| Crystal | Space group | Theory | Result | measured |
|---|---|---|---|---|
| ScHfNb2C4 | R3m | DFT-r2SCAN | scandium electric field gradient (Vzz) 0.31 ×10²¹ V/m²; scandium electric field gradient (EFG) asymmetry parameter 0.00; size of the Sc NMR quadrupolar coupling CQ 1.63 MHz; highest zero-field quadrupole resonance frequency of the Sc nuclei 0.349 MHz; hafnium electric field gradient (Vzz) 5.02 ×10²¹ V/m²; hafnium electric field gradient (EFG) asymmetry parameter 0.00 | - |
| trirutile NiSb₂O₆ | - | r²SCAN+U | number of electrons in occupied 3d states per Ni atom 8.2; Ni 3d-band center vs. VBM (occupied states) -1.97 eV; number of electrons in occupied 5s states per Sb atom 0.7; Sb 5s-band center vs. VBM (occupied states) -8.50 eV; number of electrons in occupied 5p states per Sb atom 1.1; Sb 5p-band center vs. VBM (occupied states) -5.04 eV | - |
| Mg2Pt6B | Fm-3m | DFT-r2SCAN | N(EF) with SOC 0.46 per eV per atom; cohesive energy per atom with spin-orbit coupling (SOC) 5.16 eV/atom | - |
| Re₃N | P-6m2 | DFT-r2SCAN | rigidity modulus 221 GPa; elastic modulus 564 GPa; Poisson's ratio (μ) 0.27; ρ 19.5 g/cm3; bulk modulus of elasticity 414 GPa; A^U 0.05 | bulk modulus 395 GPa (hexagonal, powder, experimental bulk modulus from cited work) |
| Y₂CoZn₂ | C2/m | DFT-r2SCAN | plasma energy 2.51 eV; RMS Fermi velocity 2.79 ×10⁵ m/s; λ × ρ0 23.9 ×10⁻¹⁶ Ω m²; minimum plasma frequency 1.67 eV; Drude plasma energy (maximum over directions) 3.22 eV; product of bulk resistivity and mean free path (ρ0λ) along the optimal axis 16.1 ×10⁻¹⁶ Ω m² | - |
| Rb3ThNp2S6 | C2/m | r²SCAN+rVV10 | enthalpy of formation -1.9 eV/atom | - |
| Ba₃CaTe₂O₉ | P-3m1 | DFT-HSE06 | theoretical VBM–CBM gap 0.0 eV | - |
| Zr4Ti2C3Sb3 | C2/c | DFT-r2SCAN | titanium electric field gradient (Vzz) 2.15 ×10²¹ V/m²; titanium electric field gradient (EFG) asymmetry parameter 0.23; size of the Ti NMR quadrupolar coupling CQ 12.8 MHz; highest zero-field quadrupole resonance frequency of the Ti nuclei 2.74 MHz | - |